hexagonal diamond Si (P63/mmc) (-1% biaxial strain in the (11-20) plane) was studied in DFT (LDA), where its strain energy equals 2.805 meV/atom and its mean in-plane stress σ∥ (positive = tensile) equals -2.231 GPa.

Within hybrid DFT (HSE06), Ge3S5Se (Cm) (ε_biax = +3% in the (001) plane, all other strains zero) is found to have a computed band gap Eg of 1.05 eV.

Within DFT (r2SCAN), SrMoO4 (Cmcm) is found to have a V/N of 16.6 Å3/atom. In experiments on SrMoO4 (I41/a), the volume is 14.59 Å³/atom (diffraction).

Cr2SiMoC4 (P3m1) was studied in BLYP (remark: doubtful: it includes the strain energy of another functional's geometry), where its formation enthalpy equals 0.20 eV atom⁻¹.

Within GFN1-xTB (tight binding), hexagonal close-packed Ru (+1% uniaxial deformation along [1-100]) is found to have a V/N of 14.2 Å3/atom. Experimentally, unstrained Ru (P63/mmc) has a volume of 13.57 Å³/atom (diffraction).

Within DFT (LDA), SnCSi (P3m1) is found to have a lowest optical-branch frequency at the BZ center (negative for an imaginary mode) of 53.99 cm⁻¹.

MoB (I41/amd) (shear strain of +1.5% between the [110] and [001] directions) was studied in DFT-PBEsol, where its lowest optical-branch frequency at the BZ center (negative for an imaginary mode) equals 163.6 cm⁻¹.

B1 GaN (-3% (111) biaxial strain) was studied in DFT (LDA), where its V/N equals 8.9 Å3/atom. In experiments on unstrained GaN (P63mc), the volume is 11.52 Å³/atom (diffraction).